ordered Ba0.5Sr0.5ZrO3 [#38] / HSE06 / calculated band-gap energy: 4.85 eV
ordered Sn0.75Ge0.25O2 [#71], under uniaxial strain of +1.5% in the [010] direction / HSE06@PBE / calculated lowest direct bandgap: 2.289 eV
InGaO3 [C2/m] / SevenNet-l3i5 (machine-learned potential) / E_f: -1.62 eV atom⁻¹
anatase-type SnO2 [I41/amd] / LDA (remark: without LO-TO splitting) / top zone-centre optical mode: 748 1/cm [measured: SnO2 (P42/mnm): highest zone-centre phonon 781 cm⁻¹ (Raman)]
G-phase Ta6Co16Ge7 / PBE / atomic volume: 12.6 Å³/atom
Fe2PtPd [#123], AFM, alternating (110) planes / PBE / calculated band-gap energy: 0.00 eV
Cd4HgZnS6 [#8], under an applied pressure of 1 GPa / PBE / lattice constant a: 18.00 Å / unit cell dimension b: 4.110 Å / c: 8.244 Å / crystal density: 5.081 g cm⁻³ / mean nearest-neighbour (NN) spacing: 2.485 Å / shortest Hg–neighbor distance in the first coordination shell: 2.561 Å
ordered Si0.5Ge0.5 [#164], under uniaxial strain of -1.5% in the [0001] direction / LDA / electron effective mass: 0.25 m_e